First-principles data

crystal  space group  system  theory  remark  result  experimental value
Ga2Te2ClI  -  nanosheet  HSE03  -  calculated energy gap 2.39 eV  -
AlSb  Pa-3  -  SevenNet-0 (machine-learned potential)  -  relative energy vs. the wurtzite polymorph 114.6 meV atom⁻¹  -
trigonal ordered Cd0.5Zn0.5S  P3m1  -  PET-OMAD-S (machine-learned potential)  -  volume per atom 21.9 A^3/atom  -
orthorhombic Y2Fe5Ni5  Amm2  +1% biaxial strain in the (001) plane  DFT-PBE  -  longest Y bond length in the first coordination shell 3.239 Å; (001) out-of-plane strain -0.916 %  -
hexagonal Zr3Si3N8  P-6  -  DFT-PBE  -  calculated energy gap 1.99 eV  -
Au2Cl3  R-3c  -  LAK  doubtful: it includes the strain energy of another functional's geometry  formation energy from the elements -0.18 eV/atom  -
rhombohedral AgCoO2  R-3m  -  DFT (LDA)  -  calculated energy gap 0.18 eV  -
fluorite TiO2  Fm-3m  -  DFT-PBE  -  volume per atom 9.4 A^3/atom  TiO2 (P42/mnm): volume = 10.41 Å³/atom (diffraction)